{"formula": "Al2Ca2Se5", "sg": "#164", "xc": "HSE", "calculated bandgap energy [eV]": 1.69}
{"formula": "Ag5SbS4", "sg": "#9", "xc": "HSEsol", "calculated bandgap energy [eV]": 1.52, "measured": "Ag5SbS4 (stephanite, Cmc21): band gap = 1.62 eV (powder, diffuse reflectance spectroscopy)"}